First-principles data

SevenNet-l3i5 (machine-learned potential) gives WC-type molybdenum phosphide (biaxial ε∥ = -1%, (10-10) plane) (remark: without LO-TO splitting) a highest zone-center phonon of 376 cm-1. As measured, unstrained MoP (P-6m2) has a highest zone-centre phonon of 409 cm⁻¹ (single crystal, Raman at room temperature).
SevenNet-l3i5 (machine-learned potential) gives AuIn8Sb (C222) (remark: without LO-TO splitting) a highest zone-center phonon of 118 cm-1.
GFN1-xTB (tight binding) gives gallium phosphide (#186) (lattice fixed to that of InP) (remark: without LO-TO splitting) a highest zone-center phonon of 243 cm-1. In experiments on unstrained GaP (zinc blende, F-43m), the highest zone-centre phonon is 367 cm⁻¹ (Raman spectroscopy).
DFT-PBEsol gives ZrTiO4 (I-4m2) (remark: without LO-TO splitting) a highest zone-center phonon of 656 cm-1. In the lab, ZrTiO4 (alloy, Pbcn) shows a highest zone-centre phonon of 799 cm⁻¹ (Raman spectroscopy).
DFT-PBEsol gives Ge5C3 (#215) (remark: without LO-TO splitting) a highest zone-center phonon of 607 cm-1.
SevenNet-0+D3(BJ) (machine-learned potential) gives LaPb2NbO6 (#25) (remark: without LO-TO splitting) a highest zone-center phonon of 801 cm-1.
DFT-PBEsol gives rock-salt InN (Fm-3m) (remark: without LO-TO splitting) a highest zone-center phonon of 274 cm-1. In experiments on InN (F-43m), the highest zone-centre phonon is 457 cm⁻¹ (film, Raman scattering).
DFT (LDA) gives Al2SbAs (#115) (remark: without LO-TO splitting) a highest zone-center phonon of 362 cm-1.
PET-OMAD-S (machine-learned potential) predicts that B3NPAs (#156) (remark: without LO-TO splitting) has a highest zone-center phonon of 954 cm-1.
PET-OMAD-S (machine-learned potential) predicts that VW3 (#65) (biaxial ε∥ = +1.6%, (010) plane) (remark: without LO-TO splitting) has a highest zone-center phonon of 260 cm-1.
PET-MAD-S 1.6 (machine-learned potential) predicts that PbMgSSe (#156) (remark: without LO-TO splitting) has a highest zone-center phonon of 352 cm-1.
DFT-PBE gives Ba2ZrSnO6 (#123) (remark: without LO-TO splitting) a highest zone-center phonon of 678 cm-1.